{"formula": "scandium aluminate", "sg": "R3c", "xc": "HSEsol", "computed energy gap [eV]": 6.56}
{"formula": "NbS₄W", "sg": "Cm", "case": "biaxial ε∥ = +2.4%, (100) plane", "xc": "GFN1-xTB (tight binding)", "computed energy gap [eV]": 0.00}
{"formula": "ordered ReS₀.₅Se₁.₅", "sg": "P-6m2", "xc": "PBE+D3(BJ)", "computed energy gap [eV]": 0.00}
{"formula": "AsSbSeTe₂", "case": "2D sheet", "xc": "revPBE", "computed energy gap [eV]": 0.72}
{"formula": "Ag₂K₂SeTe", "sg": "P4mm", "xc": "DFT (LDA)", "computed energy gap [eV]": 0.38}
{"formula": "NbS₄Sn", "case": "2D sheet, ΔL/L0 = +1.5% along the in-plane direction orthogonal to a shortest lattice vector, other dimensions clamped", "xc": "DFT-PBEsol", "computed energy gap [eV]": 0.00}
{"formula": "calcite-type InBO3", "sg": "R-3c", "observed": "band gap = 5.3 eV (calcite type, powder)", "xc": "HSEsol", "computed energy gap [eV]": 4.62}
{"formula": "sulvanite-type Cu3TaSe4", "sg": "P-43m", "observed": "band gap = 2.36 eV (powder, optical measurement)", "xc": "RPBE+U", "computed energy gap [eV]": 1.83}
{"formula": "ordered W₀.₅Mo₀.₅O₃", "case": "2D sheet, biaxial strain ε∥ = +1%", "xc": "DFT-HSE06", "computed energy gap [eV]": 2.68}
{"formula": "WO3", "sg": "P4/nmm", "case": "+0.75% biaxial strain in the (001) plane", "observed": "unstrained WO3 (P21/c): band gap = 2.6 eV", "xc": "HSE06@PBE", "computed energy gap [eV]": 2.18}
{"formula": "MgGaAlSe4", "sg": "I-4", "case": "at 2 GPa", "xc": "DFT (LDA)", "computed energy gap [eV]": 2.13}
{"formula": "ordered Mg₀.₄Zn₀.₆O", "sg": "R3m", "observed": "Mg0.4Zn0.6O (alloy, wurtzite, P63mc): optical gap = 4.35 eV (film, 298 K, direct-gap plot, excitonic edge, barrier layer, optical transmittance)", "xc": "DFT-PBE", "computed energy gap [eV]": 1.20}
{"formula": "hcp Co", "sg": "P63/mmc", "case": "-0.8% biaxial strain in the (0001) plane", "observed": "unstrained Co (P63/mmc): band gap = 0 eV (a metal, no gap)", "xc": "DFT-PBEsol", "computed energy gap [eV]": 0.00}
{"formula": "silver copper sulfide", "sg": "Cmcm", "case": "(100) plane strained biaxially by +2.25%, remaining dimensions unchanged", "observed": "unstrained AgCuS (room-temperature orthorhombic (beta), Cmc21): band gap = 1.25 eV (powder, 300 K, diffuse reflectance)", "xc": "revPBE+D3(BJ)", "remark": "doubtful: the gap is so narrow that the bands may be crossed or inverted", "computed energy gap [eV]": 0.13}
{"formula": "In2GaPSb2", "sg": "I-4m2", "case": "+2% uniaxial strain along [001]", "xc": "revTPSS", "computed energy gap [eV]": 0.00}
{"formula": "ordered ZnS₀.₅Se₀.₅", "sg": "P-4m2", "case": "(001) plane strained biaxially by -2.4%, remaining dimensions unchanged", "xc": "HSE06@PBE", "computed energy gap [eV]": 2.92}